BiTeI (No. 156) by HSE06 with spin-orbit coupling => computed VBM–CBM gap 0.44 eV [lab value: band gap = 0.36 eV (trigonal polar layered, optical spectroscopy)]
Pd5GeP (P4/mmm) by r2SCAN => computed VBM–CBM gap 0.00 eV